First-principles data

Within r²SCAN, SnCsCl2Br perovskite (P4/mmm) (+3% isotropic strain within the (001) plane) is found to have a lattice parameter a of 5.736 Å, a c of 5.808 Å, a density ρ of 3.497 g/cm3, a ⟨d_NN⟩ of 3.113 Å, a shortest center-to-vertex distance in the Br coordination polyhedron of 2.904 Å and a maximum first-shell bond length around bromine of 2.904 Å.

Within r²SCAN, Ti4Si3C (Fmmm) is found to have a volume per atom of 14.0 A^3/atom.

Within MACE-MPA-0 (machine-learned potential), lanthanum lutetium scandium oxide (LaLuSc2O6) (P-3m1) is found to have an enthalpy of formation of -3.66 eV atom⁻¹.

intermetallic NiAuSn8 (C222) was studied in PBE, where its computed E_gap equals 0.00 eV.

bismuth aluminum oxide (BiAlO3) (P4mm) was studied in rev-vdW-DF2, where its density ρ equals 7.919 g/cm3, its ⟨d_NN⟩ equals 1.940 Å, its lattice parameter a equals 3.643 Å, its c equals 4.486 Å and its average nearest-neighbor distance at the 5-coordinate Al site equals 1.869 Å. Experiment gives BiAlO3 (perovskite, R3c) a density of 8.201 g/cm³ (from unit-cell volume).

marcasite FeS2 (Pnnm) (+0.8% uniaxial strain along [001]) was studied in PBE, where its maximum first-shell bond length around sulfur equals 2.263 Å and its mean ε_trans equals -0.171 %.

Within PBEsol, K2PbCuCl6 (Fm-3m) (at 1.5 GPa) is found to have a volume per atom of 25.7 A^3/atom.

lithium zinc phosphide (LiZnP) (F-43m) was studied in PBE, where its lattice parameter a equals 5.742 Å, its density ρ equals 3.623 g/cm3, its ⟨d_NN⟩ equals 2.487 Å, its shortest center-to-vertex distance in the Zn coordination polyhedron equals 2.487 Å and its maximum first-shell bond length around zinc equals 2.487 Å. Experiment gives it a = 5.76 Å.